Calculated properties

| Compound | Space group | System | observed | Functional | Remark | Result |
|---|---|---|---|---|---|---|
| hexagonal VNbSe4 | P-6m2 | - | - | PBE+D3(BJ) | - | total magnetic moment per atom 0.17 μB per atom |
| Cs2S3 | Cmc21 | +1% biaxial strain in the (010) plane | unstrained Cs2S3 (Cmc21): volume = 34.21 Å³/atom (diffraction) | GGA-PBEsol | - | volume per atom 33.2 Å3/atom |
| tetragonal ordered Al0.5Ga0.5BP2 | P-42m | - | - | GGA-PBEsol | - | calculated electronic band gap 0.61 eV |
| tetragonal Ag3Ca | I4/mmm | - | - | GGA-PBEsol | - | ΔHf -0.18 eV/atom |
| B2 ZrCu | - | - | - | GGA-PBEsol | - | D(E) averaged from about 0.2 eV below to about 0.2 eV above EF 1.344 states/eV per atom; ⟨vF⟩ 3.070 10⁵ m/s |
| PbSi5C4Ge2 | Pmm2 | - | - | GGA-PBEsol | doubtful: the average over energy may be far from the value at the Fermi level itself, and can even change the other way | D(E) averaged from about 0.4 eV below to about 0.4 eV above EF 0.145 states/eV per atom |
| cubic TiN | Fm-3m | with the lattice vectors of ScN | unstrained TiN (B1, Fm-3m): Debye temperature = 636 K (calorimetric, computed per mole of metal atoms only, low-temperature specific heat); unstrained TiN (Fm-3m): Poisson's ratio = 0.25, longitudinal speed of sound = 9.4 km/s (Brillouin scattering), transverse speed of sound = 5.72 km/s (Brillouin scattering); unstrained TiN (cubic, Fm-3m): C44 = 170 GPa | GGA-PBEsol | - | C44 138.5 GPa; ν (Hill average) 0.153; longitudinal wave velocity of the polycrystalline aggregate 7.750 km/s; isotropic aggregate VS 4.959 km/s; Debye temperature ΘD from the average sound velocity 726.5 K |
| cubic ordered Sn0.5Si0.5O2 | F-43m | - | - | SevenNet-0+D3(BJ) (machine-learned potential) | - | lowest zone-center optical phonon frequency (negative if imaginary) -119.7 1/cm |
| triclinic MnNaO2 | P-1 | (001) in-plane biaxial strain of -3.6%, no out-of-plane cell relaxation | - | PBE+U | - | total magnetic moment per atom 0.00 μB per atom |
| tetragonal ordered Cs0.5Rb0.5SnCl3 | P4/mmm | pressure: 2 GPa | - | GGA-PBEsol | doubtful: the gap is so narrow that the bands may be crossed or inverted | calculated minimum direct band gap 0.112 eV |
| trigonal Ni2Si3 | P-3m1 | - | - | GGA-PBE | - | ρ_calc 5.190 g/cc; average nearest-neighbor distance ⟨dNN⟩ 2.344 angstrom; lattice constant a 3.843 angstrom; c-axis length 5.044 angstrom; mean bond length between the Ni site and its 7 nearest neighbours 2.383 angstrom |
| monoclinic NiMn3Ag4O8 | C2/m | - | - | PBE+U | - | largest atomic spin magnetic moment 3.940 Bohr magnetons |
| Ge2Si | I-4m2 | - | - | r²SCAN | - | calculated minimum direct band gap 0.717 eV |
| MgCdZn2O4 | Amm2 | +2.4% biaxial strain in the (001) plane, other dimensions held | - | PBEsol+D3(BJ) | - | calculated electronic band gap 0.64 eV |
| Nb2SSe3 | P-6m2 | - | - | GFN1-xTB (tight binding) | - | D(E) averaged from about 0.4 eV below to about 0.4 eV above EF 1.062 states/eV per atom |
| ZrSSe | - | sheet, on the lattice of SnSSe | - | PET-OMAD-S (machine-learned potential) | - | lowest zone-center optical phonon frequency (negative if imaginary) 110.8 1/cm |